With PBEsol, we obtain for HgZnSe$_2$ [P3m1] a lowest optical phonon frequency at Γ (imaginary shown as negative) of 28.87 cm^-1.

Calculations on AlTiN$_2$ [P$\bar{4}$m2] with PBE yield an electronic density of states near the Fermi level (within about 0.2 eV) of 0.596 states/eV per atom, a mean carrier speed at the Fermi energy of 2.915 10⁵ m/s, an isotropic shear modulus μ (Hill approximation) of 82.90 GPa, a Young's modulus (Voigt–Reuss–Hill average) of 217.1 GPa, an elastic constant C$_{11}$ of 329.2 GPa and an elastic constant C$_{12}$ of 94.22 GPa. In the lab, Ti0.5Al0.5N (alloy) shows a Young's modulus of 450 GPa (film, approximate, sputtered coating, residual stress -1.5 GPa).

Calculations on SnCuLi$_2$ [F$\bar{4}$3m] with PBEsol yield an electronic density of states near the Fermi level (within about 0.2 eV) of 0.254 states/eV per atom, a mean carrier speed at the Fermi energy of 10.06 10⁵ m/s, an isotropic shear modulus μ (Hill approximation) of 37.12 GPa, a Young's modulus (Voigt–Reuss–Hill average) of 92.09 GPa, an elastic constant C$_{11}$ of 83.41 GPa and an elastic constant C$_{12}$ of 47.02 GPa.

Calculations on InSc$_2$N$_3$ [I4/mmm] (ε_[001] = +1.2%, uniaxial) with PW91 yield a calculated energy gap of 0.52 eV.

With PET-MAD-S 1.6+D3(BJ) (machine-learned potential), we obtain for AlBNP [P3m1] (ε_[1$\bar{1}$00] = -1%, uniaxial) an average volume per atom of 11.3 Å³ per atom.

Calculations on wurtzite cadmium selenide with PBEsol yield a lowest optical phonon frequency at Γ (imaginary shown as negative) of 32.74 cm^-1, a mean κ$_{lat}$ (T = 300 K) of 7.509 W/(m K), a basal-plane (⊥ c) lattice thermal conductivity at T = 300 K of 7.183 W/(m K), a c-axis κ$_{lat}$ at 300 K of 8.162 W/(m K) and a mean κ$_{lat}$ of the monoisotopic crystal at T = 300 K of 7.720 W/(m K). In the lab, it shows a thermal conductivity of 9 W/(m K) (295 K), a thermal conductivity of 6.2 W/(m K) (hexagonal, point group 6mm, single crystal, in the basal plane, 293 K) and a thermal conductivity of 6.9 W/(m K) (hexagonal, point group 6mm, single crystal, along c, 293 K).

With PBEsol, we obtain for InSc$_3$N$_4$ [I4/mmm] an elastic constant C$_{33}$ of 361.8 GPa, an elastic constant C$_{44}$ of 150.2 GPa, a Hill-averaged Poisson ratio of 0.222, an aggregate compressional wave velocity V$_P$ of 8.410 km s⁻¹, a transverse elastic wave velocity in the polycrystal of 5.027 km s⁻¹ and a Debye temperature derived from elastic moduli of 732.6 K.

Calculations on zinc-blende BP [F-43m] (-1.5% biaxial strain in the (111) plane) with PBE+D3(BJ) yield an average volume per atom of 11.4 Å³ per atom. Experiment gives unstrained BP (F-43m) a volume of 11.68 Å³/atom (diffraction).

Calculations on zinc-blende ZnS [F-43m] (at 2.5 GPa) with revPBE+D3(BJ) yield a hole effective mass (harmonic mean over directions) of 0.379 m₀. When ZnS (zincblende, F-43m) at ambient pressure is measured, the hole mass is 0.59 m_e (300 K).

Calculations on GaAlN2 [P3m1] (+3% biaxial strain in the (0001) plane, other dimensions held) with PW91+SOC yield a calculated energy gap of 2.49 eV.

With PET-OMAD-S (machine-learned potential), we obtain for fcc platinum (at 2.5 GPa) an average volume per atom of 14.9 Å³ per atom. Experiment gives Pt (Fm-3m) at ambient pressure a volume of 15.09 Å³/atom (diffraction).

Calculations on niobium [Im$\bar{3}$m] with BLYP yield an average volume per atom of 18.9 Å³ per atom. As measured, it has a volume of 18.07 Å³/atom (diffraction).